Calculated properties

Formula  Symmetry  Case  Theory  Calculated electronic band gap [eV]  measured
BaCu2HfS4  I222  -  DD-r²SCANH  2.74  -
B2NP  R3m, no. 160  +1.5% equibiaxial strain in (0001), other strain components zero  HSE06  1.24  -
D022 titanium trialuminide  I4/mmm, no. 139  -  HSE06  0.00  TiAl3 (phase not stated): band gap = 0 eV (metallic, no gap)
InAl3Sb4  Cm, no. 8  -  GAM  0.47  -
hexagonal ZrO  P-62m  -  HSE06  0.00  -
Cs2AgTlCl6  Fm-3m  -  r²SCANh  0.83  band gap = 2.0 eV
SnCd4Se5  I-4, no. 82  (001) biaxial strain, ε = +3%  PBEsol  1.25  -
In5AlAs6  P3m1, no. 156  -0.75% axial strain in the [1-100] direction  HSE06  0.67  -